Calculations on a neutral Al-on-Li antisite (5-fold site) in Li4AlTaO6 [Amm2] (36-atom cell) with GGA-PBE yield a total magnetic moment per cell of 2 μ_B and a maximum local spin moment of 0.638 μ_B.
Calculations on the (10-10) surface of alpha-gallium nitride (film thickness 8.3 Å) with PBE0@PBE yield a calculated band-gap energy of 3.52 eV. As measured, bulk GaN (P63mc) has a band gap of 3.34 eV.
Calculations on diindium pentatelluride [I4/m] with GGA-PBEsol yield a formation energy of -0.20 eV atom⁻¹. When In2Te5 (phase not stated) is measured, the formation enthalpy is -175.3 kJ/mol (298.15 K).
Calculations on an isolated sheet of Al8SSe3Te4 with r²SCAN (remark: doubtful) yield an EA of 3.63 eV.
With HSE06@PBE, we obtain for C substituting for N (next to 1 Ge and 2 Si) in GeSi5N8 [I-4] (1 in 16) (remark: doubtful) a calculated largest eigenvalue gap in the neighborhood of the Fermi level of 2.271 eV.
With GGA-PBE, we obtain for the (110) surface of Al2OsRh [Fm-3m] (film thickness 4.2 Å) a density of states within about 0.2 eV of the Fermi energy of 1.157 states/eV per atom.
Calculations on nitrogen incorporated on the boron sublattice (N(B)) in B2CTh [R-3m] (substituted fraction x = 1/12) with r²SCAN+D3(BJ) yield an energy of substitution of 1.84 eV.
Calculations on RuPtNi4Si6 [I-42m] with WC (remark: doubtful: it includes the strain energy of another functional's geometry) yield a formation energy referenced to the P-4m2 phases of PtNi2Si3 and RuNi2Si3 of -3.730 meV atom⁻¹.